[PET-MAD-S 1.6 (machine-learned potential)] K₄H₃F (I4/mmm, no. 139): elastic constant C44 = 10.20 GPa, Poisson's ratio (Hill average) = 0.207, longitudinal speed of sound in a polycrystal = 4.523 km/s, transverse speed of sound in a polycrystal = 2.749 km/s, elastic Debye temperature = 327.1 K
[HSE06 hybrid DFT] HgCs₂SiSe₄ (I-42m, no. 121): theoretical band gap = 2.77 eV
[r2SCAN meta-GGA] Ag₂Cs₂SeTe (P4mm, no. 99), on the lattice of Cs2Na2SeTe: lowest optical phonon at the zone centre (negative if imaginary) = 14.30 cm⁻¹
[HSE06 hybrid DFT] ZnMgTe₂ (P-4m2, no. 115), -2.25% biaxial strain in the (001) plane, other dimensions held: theoretical smallest direct gap = 2.798 eV
[TM] RhYTe (F-43m, no. 216), -0.8% biaxial strain in the (111) plane: volume = 22.3 Å³/atom
[r2SCAN+SOC] ZnIr₂Ti (P4/mmm, no. 123): formation energy = -0.71 eV/atom
[PET-OMAD-S (machine-learned potential)] beta′-MoO3 (P21/c) (remark: without LO-TO splitting): highest zone-center phonon = 1004 cm-1 [observed: MoO3 (orthorhombic alpha, Pnma): highest zone-centre phonon 996 cm⁻¹ (300 K, micro-Raman)]
[PBEsol+DMFT] TaCoAl (Imma): largest lasting moment of a d shell in the paramagnet = 0.230 μB, largest instantaneous moment of a d shell = 1.444 μB, mass enhancement of the quasiparticles = 1.204
[DD-RSH-CAM] SrBaAsI (R3m, no. 160), +0.8% biaxial strain in the (11-20) plane: theoretical band gap = 2.55 eV
[PET-OMAD-S (machine-learned potential)] Ga₂ZnSiAs₄ (I-42m, no. 121), -2% biaxial strain in the (100) plane (remark: without LO-TO splitting): highest zone-center phonon = 388 cm-1
[r2SCAN meta-GGA] MoNb₂O₈ (P1, no. 1), +2.4% biaxial strain in the (001) plane: theoretical band gap = 2.61 eV
[r2SCAN meta-GGA] BaMg5P4 (P-3m1): density = 2.864 g/cm³, mean distance to the nearest neighbour = 2.673 Å, lattice constant a = 4.255 Å, lattice constant c = 14.15 Å, mean distance from the Ba site to its 6 nearest neighbours = 3.264 Å